Simulation summary

crystal & space group & case & method & result & measured \\
\hline
CoRh & C2/m & - & DFT (PBEsol) & cell parameter a 8.565 angstrom; b lattice parameter 2.607 angstrom; c 4.402 angstrom; calculated density 11.16 g/cm³; average nearest-neighbour interatomic distance 2.506 angstrom; interaxial angle β in the conventional cell 101.4 ° & - \\
SnY$_4$PTe$_2$ & Cmmm & P2/m order with 62% unlike pairs & DFT (r2SCAN) & calculated band gap 0.00 eV & - \\
Co$_4$VHf$_3$ & P4/mmm & +1% biaxial strain in the (001) plane & hybrid DFT (HSE06) & N(E) within ~0.2 eV of E$_F$ 0.291 states/eV per atom; DOS spin polarization near E$_F$ 50.17 %; maximum spin magnetic moment on a single atom 1.664 Bohr magnetons & - \\
Co$_3$Mo & P$\bar{6}$m2 & - & OFR2 & heat of formation 0.20 eV/atom & Co3Mo (P63/mmc): formation enthalpy = -0.05493 eV/atom (298 K, solid-electrolyte emf data) \\
Zn$_4$CdMgSe$_6$ & P3m1 & -0.75% uniaxial strain along [1-100] & DFT-LDA & calculated min. direct gap 0.686 eV & - \\
Ga$_2$ZnS$_2$TeSe & P1 & - & RS-DDH & strong-absorption edge at α = 10 × 10⁴ cm⁻¹ 3.176 eV; reflectivity at 589 nm 22.28 %; n at 589 nm 2.788; k at 589 nm 0.000; n at 193 nm 2.455; k at 193 nm 2.102 & - \\
BaSe$_6$ & C2/c & - & DFT (PBEsol) & calculated density 5.349 g/cm³; average nearest-neighbour interatomic distance 2.555 angstrom; cell parameter a 9.911 angstrom; b lattice parameter 7.284 angstrom; c 10.88 angstrom; interaxial angle β in the conventional cell 105.1 ° & - \\
Rb3KIn4Sb4H4 & R3m & - & DFT (PBEsol) & m$_e$* 0.07 m₀ & - \\
NbSe$_2$ & P6$_3$/mmc & -2% biaxial strain in the (0001) plane & GFN1-xTB (tight binding) & N(E) within ~0.4 eV of E$_F$ 0.977 states/eV per atom; elastic strain energy 4.498 meV atom⁻¹; mean in-plane stress σ$_∥$ (positive = tensile) -2.211 GPa & - \\
C$_4$H$_4$N$_8$ & P2$_1$/c & at 2 GPa & rVV10 & lowest zone-center optical phonon frequency (negative if imaginary) 49.91 cm⁻¹ & - \\
MoNb$_7$ & I4/mmm & - & GFN1-xTB (tight binding) & shear modulus (VRH average) 41.15 GPa; Young's modulus (Voigt–Reuss–Hill average) 109.9 GPa; elastic stiffness constant C$_{11}$ 170.3 GPa; elastic stiffness constant C$_{12}$ 73.62 GPa; elastic stiffness constant C$_{13}$ 90.25 GPa; elastic stiffness constant C$_{33}$ 155.8 GPa & - \\
GeSi2O6 & C222 & +0.8% biaxial strain in the (001) plane & DFT (PBEsol) & elastic strain energy 0.581 meV atom⁻¹; mean in-plane stress σ$_∥$ (positive = tensile) 0.876 GPa & - \\
ordered In$_{0.5}$Ga$_{0.5}$Bi & C2/m & +2.4% biaxial strain in the (001) plane, other dimensions held & DFT-LDA & N(E) within ~0.2 eV of E$_F$ 0.411 states/eV per atom & - \\
ReCaF$_6$ & R$\bar{3}$ & -2.4% uniaxial strain along [0001] & B1WC & maximum spin magnetic moment on a single atom 2.597 Bohr magnetons; median photon energy of the optical transitions 12.98 eV & - \\
TiAlO3 & R-3 & - & DFT (PBEsol) & N(E) within ~0.2 eV of E$_F$ 0.390 states/eV per atom; DOS spin polarization near E$_F$ 97.61 %; maximum spin magnetic moment on a single atom 0.731 Bohr magnetons & - \\
Mo$_4$ZrHfO$_{16}$ & C2 & at 10 GPa & B3PW91 & calculated min. direct gap 4.657 eV & - \\